Task: estimate the HSE06 result for MoAl [Cm, #8] (in the unit cell of VAl).
Answer: electronic DOS in a window of about ±0.2 eV centered on the Fermi energy 0.468 states/eV per atom

Task: estimate the PBEsol result for m-hafnium dioxide ((010) plane strained biaxially by -2%).
Answer: average volume per atom 11.0 A^3/atom
When unstrained HfO2 (P21/c) is measured, the volume is 11.53 Å³/atom (diffraction).

Task: estimate the HSE06 result for RaPbSeO6 [P312, #149].
Answer: calculated direct band gap 2.990 eV

Task: estimate the r2SCAN result for ordered CuIn0.5Ga0.5TeSe [Fmm2, #42].
Answer: average volume per atom 25.9 A^3/atom

Q: What does WC give for Na2MgZrSe4 [P2/m]?
A: The hole conductivity effective mass (directional harmonic mean) is 0.407 m_0.

Task: estimate the PBEsol result for Ba2HfSe4 [I4/mmm, #139].
Answer: minimum optical phonon frequency ω_min at the Γ point (imaginary modes negative) 11.80 1/cm

Task: estimate the r2SCAN result for GaWCN [P3m1].
Answer: average volume per atom 12.2 A^3/atom

Task: estimate the PBEsol result for Ag2AlBS4 [I-4, #82] ((001) plane strained biaxially by -1.5%).
Answer: minimum optical phonon frequency ω_min at the Γ point (imaginary modes negative) 36.32 1/cm, direction-averaged optical dielectric constant 7.095, static refractive index n(0) averaged over directions 2.664 and birefringence (n_e − n_o) -0.073

Task: estimate the SevenNet-l3i5 (machine-learned potential) result for Cu4Ni [C2/m, #12].
Answer: average volume per atom 11.6 A^3/atom

Q: What does r2SCAN give for B5P3Sb2 [R3m, #160]?
A: The average volume per atom is 14.2 A^3/atom.

Q: What does DD-r2SCANH give for Al2Se2Te [I4_1md, #109]?
A: The calculated direct band gap is 3.958 eV.

Task: estimate the PBEsol result for Sr5Bi2O2 [P4/mmm, #123].
Answer: bulk modulus B 46 GPa

Task: estimate the r2SCAN result for P2O2Te [I4/mmm, #139].
Answer: D_calc 5.137 g cm⁻³, mean distance to the closest neighbouring atom 2.248 Å, length of lattice vector a 3.508 Å, c lattice constant 11.64 Å and mean distance between the phosphorus site and the 4 closest atoms 2.032 Å

Task: estimate the PBEsol result for Zr2MgAl [Pmmm, #47].
Answer: minimum optical phonon frequency ω_min at the Γ point (imaginary modes negative) 112.2 1/cm, electron-phonon coupling constant λ 0.448 and average distance an electron travels between collisions at room temperature 4.471 nm

Task: estimate the N12-SX result for HfZrMoRh [P4mm, #99].
Answer: calculated E_g 0.00 eV

Task: estimate the LAK result for NbNi2 [Immm, #71] (remark: doubtful: it includes the strain energy of another functional's geometry).
Answer: E_f -0.11 eV/atom